Computed values

| compound | symmetry | system | method | average volume per atom [Å3/atom] | observed |
|---|---|---|---|---|---|
| orthorhombic Ca-Rh compound Ca$_5$Rh | Pnma, #62 | - | r2SCAN+rVV10 | 34 | - |
| tetragonal Li2 O1 Sb2 Ti2 | I4/mmm, #139 | - | r2SCAN+rVV10 | 18 | - |
| MgCd2ZnSe4 | I-4 | - | DFT-HSE06 | 27 | - |
| orthorhombic Gd-Hg compound Gd$_3$Hg$_5$ | Cmcm, #63 | - | DFT-r2SCAN | 25 | - |
| hexagonal titanium zinc nitride Ti$_4$ZnN$_2$ | P6$_3$/mmc, #194 | - | DFT-r2SCAN | 13 | - |
| monoclinic In1 Sb3 Se6 | P2$_1$/m, #11 | - | HSE06+D3 | 26 | - |
| hexagonal zinc hafnium nitride ZnHf$_4$N$_3$ | P6$_3$/mmc, #194 | - | DFT-r2SCAN | 14 | - |
| Ba2NbO4 | I4/mmm | - | DFT-r2SCAN | 16 | - |
| Ta12V36BC12 | Pm | no spin | DFT-r2SCAN | 12 | - |
| TiTe3 | P21/m | - | vdW-DF3-opt2 | 27 | - |
| monoclinic sodium hafnium nitride NaHf$_3$N$_4$ | C2/m, #12 | - | DFT-r2SCAN | 12 | - |
| orthorhombic Ho1 Na2 O8 P1 W1 | Ibca, #73 | - | DFT-r2SCAN | 14 | - |
| tetragonal C1 Cr2 Si2 Th1 | P4/mmm, #123 | - | r2SCAN+rVV10 | 14 | - |
| monoclinic B3 Ba1 Li1 S6 | Cc, #9 | - | DFT-r2SCAN | 23 | volume 22.00 Å³/atom (diffraction) |
| rhombohedral cesium barium chloride Cs$_4$BaCl$_6$ | R$\bar{3}$c, #167 | - | DFT-r2SCAN | 40 | - |
| Y3Rh7Ge4 | C2/m | - | DFT-r2SCAN | 17 | - |
| triclinic lutetium bismuth niobium oxide LuBi$_{15}$Nb$_{16}$O$_{64}$ | P1, #1 | - | DFT-r2SCAN | 14 | - |
| cubic Th$_2$C$_3$ (thorium sesquicarbide) | I$\bar{4}$3d, #220 | - | DFT-r2SCAN | 16 | - |
| hexagonal Na-Sc-Pb compound Na$_3$Sc$_2$Pb$_3$ | P6$_3$/mcm, #193 | - | DFT-r2SCAN | 28 | - |
| tetragonal Ru-Au-Al compound Ru$_3$AuAl$_4$ | P4/mmm, #123 | - | DFT-r2SCAN | 14 | - |
| monoclinic La1 Sb3 Se6 | P2$_1$/m, #11 | - | r2SCAN+rVV10 | 29 | - |
| triclinic As16 Ca11 Si9 | P1, #1 | - | DFT-HSE06 | 24 | - |
| tetragonal Ge1 Mg1 O6 Te1 | P4$_2$nm, #102 | - | DFT-r2SCAN | 10 | - |
| CrP3O9 | Cc | - | r2SCAN+U+rVV10 | 12 | volume 11.93 Å³/atom (diffraction) |
| monoclinic ordered Bi$_2$Te$_{2.5}$Se$_{0.5}$ | Cm, #8 | - | r2SCAN+rVV10 | 34 | - |
| monoclinic lanthanum zinc nickel oxide La$_2$ZnNiO$_6$ | P2$_1$/c, #14 | - | r2SCAN+U | 12 | - |
| monoclinic Cu3 Ni4 O48 Pb1 V16 | C2, #5 | - | DFT-r2SCAN | 13 | - |
| SbBr3 | Pnma | - | HSE06+D3 | 32 | volume 34.31 Å³/atom (diffraction) |
| tetragonal HfSiO$_4$ (hafnium silicate) | I4$_1$/amd, #141 | - | r2SCAN0 | 11 | volume 10.73 Å³/atom (diffraction) |
| monoclinic sodium iron oxide Na$_3$Fe$_5$O$_9$ | C2/c, #15 | - | r2SCAN+U | 13 | volume 12.59 Å³/atom (diffraction) |
| orthorhombic Dy-Co-Sn compound DyCoSn | Pnma, #62 | - | DFT-PBEsol | 19 | volume 20.26 Å³/atom (diffraction) |
| TiS | P4/nmm | - | DFT-r2SCAN | 16 | TiS (R-3m): volume 14.86 Å³/atom (diffraction) |